Calculated properties

Q: What does DFT-PBEsol give for the (110) facet of intermetallic LaSc5Al4 (space group P4/mmm) (film 9.5 angstroms in thickness)?
A: The surface energy is 1.34 J/m².

Q: What does r2SCAN+SOC give for a neutral Au-on-Cu antisite (13-fold site) in Au4Cu3 (space group I4/mmm) (35-atom cell, Cu-rich) (remark: doubtful: it includes the strain energy of another functional's geometry)?
A: The formation energy is 0.15 eV.

Task: estimate the BEEF-vdW result for Ni substituting for Mn in θ-MnN (space group I4/mmm) (1 in 16) (remark: doubtful: it includes the strain energy of another functional's geometry).
Answer: substitution energy 1.82 eV

Q: What does r2SCAN+SOC give for the (10-10) facet of Zr6ZnSb2 (zirconium zinc antimonide) (space group P-62m) (film 19.8 angstroms in thickness) (remark: doubtful: it includes the strain energy of another functional's geometry)?
A: The surface energy is 1.68 J/m².

Task: estimate the HSEsol result for a nanosheet of ZrMo2Se4Te2 (space group Cm) (2-layer).
Answer: calculated band gap 0.00 eV

Task: estimate the HSE03 result for the (100) facet of CaRuCuSi2 (calcium ruthenium copper silicide) (space group I-4m2) (film 8.0 angstroms in thickness).
Answer: density of states within about 0.2 eV of the Fermi level 0.459 states/eV per atom

Q: What does DFT-PBEsol give for the (100) facet of intermetallic RuRh8 (space group I4/mmm) (film 4.0 angstroms in thickness)?
A: The work function is 4.51 eV.

Q: What does MACE-MPA-0 (machine-learned potential) give for Hf4BiAsP2 (space group P-6m2) (remark: without LO-TO splitting)?
A: The highest zone-center phonon is 343 cm⁻¹.

Q: What does PET-OMAD-S (machine-learned potential) give for Zr4Se7S (space group R3m)?
A: The elastic Debye temperature is 241.2 K.

Q: What does DFT-HSE06 give for I substituting for Te in BeZn3Te4 (space group P-43m) (1 in 16) (remark: doubtful: it includes the strain energy of another functional's geometry)?
A: The substitution energy is 2.10 eV.

Task: estimate the DFT-PBEsol result for a Ga-for-B substitution (Ga_B) in CeCo4B4-type YRh4B4 (substituted fraction x = 1/16).
Answer: substitution energy 0.35 eV

Task: estimate the PBEsol+DMFT result for Mo6MnTe6 (space group C2/m) (remark: not the ground state).
Answer: largest lasting moment of a d shell in the paramagnet 4.140 μB and largest instantaneous moment of a d shell 4.201 μB

Q: What does DFT-r2SCAN give for CdSnP2 chalcopyrite?
A: The lattice constant a is 5.937 Å and the lattice constant c is 11.59 Å.
Experimentally, CdSnP2 (I-42d) has a = 5.9, c = 11.513 Å (X-ray diffraction).

Q: What does BLYP give for the (110) facet of intermetallic MgPtAgGa (space group F-43m) (film 11.1 angstroms in thickness)?
A: The work function is 4.07 eV.

Q: What does HSEsol give for the (100) facet of SrLa4Te5 (strontium lanthanum telluride) (space group I4/mmm) (film 6.8 angstroms in thickness)?
A: The work function is 2.73 eV.

Q: What does r2SCAN+SOC give for the (010) facet of intermetallic Sr2PtZn (space group P21/m) (film 4.4 angstroms in thickness) (remark: doubtful: it includes the strain energy of another functional's geometry)?
A: The surface energy is 0.60 J/m².

Task: estimate the vdW-DF2 result for a P-for-O substitution (P_O) (3-fold site) in M-type GdTaO4 (space group C2/c) (substituted fraction x = 1/16) (remark: doubtful: it includes the strain energy of another functional's geometry).
Answer: substitution energy 7.69 eV

Task: estimate the MS0 result for CsCrTe2 (cesium chromium telluride) (space group R-3m).
Answer: calculated band gap 0.92 eV

Q: What does DFT-PBEsol give for intermetallic Co2Pt3Ni (space group P4/mmm)?
A: The elastic constant C13 is 187.3 GPa, the elastic constant C33 is 344.3 GPa, the elastic constant C44 is 143.8 GPa, the largest spin moment on one atom is 1.907 μB and the Poisson's ratio (Hill average) is 0.294.

Task: estimate the DFT-r2SCAN result for AgGaP2Se4S2 (space group C2).
Answer: onset of strong absorption (10 per μm) 2.619 eV, reflectance at 589 nm 26.22 %, refractive index at 589 nm 3.084, extinction coefficient at 589 nm 0.200, refractive index at 193 nm 2.454 and extinction coefficient at 193 nm 1.705

Q: What does PBEsol+DMFT give for a neutral Ti interstitial (Ti_i) in TiVSn2S8 (titanium vanadium tin sulfide) (space group C2/m) (24 atoms/cell)?
A: The largest lasting moment of a d shell in the paramagnet is 2.188 μB and the largest instantaneous moment of a d shell is 2.545 μB.

Task: estimate the DFT-r2SCAN result for neutral Co on the Ru site (Co_Ru) in RuCo2AlC (ruthenium cobalt aluminum carbide) (space group P4/mmm) (30-atom cell, chemical potentials of the pure elements) (remark: doubtful).
Answer: formation energy 0.36 eV

Q: What does DFT-PBEsol give for intermetallic YAu2In (space group P63/mmc)?
A: The lowest optical phonon at the zone centre (negative if imaginary) is 44.12 cm⁻¹.

Task: estimate the MS0 result for the (100) facet of PtSnS (platinum tin sulfide) (space group Pca21) (film 6.1 angstroms in thickness).
Answer: calculated smallest direct gap 1.300 eV

Task: estimate the DFT-r2SCAN result for intermetallic Rh15Ir2Pt19 (space group Cm) (intermediate defect pair).
Answer: lattice constant a 11.64 Å, lattice constant b 11.60 Å, lattice constant c 8.688 Å and shortest distance between the two Ir atoms 3.860 Å

Task: estimate the DFT-HSE06 result for a neutral F interstitial (F_i) in LiCaGaF6 (lithium calcium gallium fluoride) (space group P312) (27 atoms/cell).
Answer: largest shift of a host atom 0.447 Å

Task: estimate the DFT-HSE06 result for the (110) facet of IrRhGe4 (iridium rhodium germanide) (space group I41/amd) (film 4.2 angstroms in thickness).
Answer: density of states within about 0.2 eV of the Fermi level 0.354 states/eV per atom

Q: What does HISS+SOC give for the (11-20) surface of Ga3AlPSb3 (space group P3m1) (6.3 Å film)?
A: The calculated band gap is 1.17 eV.

Task: estimate the rev-vdW-DF2 result for the (11-20) surface of BaCaAs2 (space group P-6m2) (9.4 Å film) (remark: doubtful: it includes the strain energy of another functional's geometry).
Answer: surface energy 0.86 J/m²

Q: What does HISS give for the (110) surface of Ga2GeSe (space group I-42d) (8.1 Å film)?
A: The ionization energy is 5.37 eV.

Q: What does TASK give for an Au-for-Co substitution (Au_Co) in CaCoSb2 (calcium cobalt antimonide) (space group P4/nmm) (substituted fraction x = 1/8) (remark: doubtful)?
A: The density of states within about 0.4 eV of the Fermi level is 0.521 states/eV per atom and the net spin moment of the cell is 8.439 μB.

Q: What does DFT-HSE06 give for Cu2GeSSe2 (space group Cmc21)?
A: The formation energy is -0.36 eV per atom.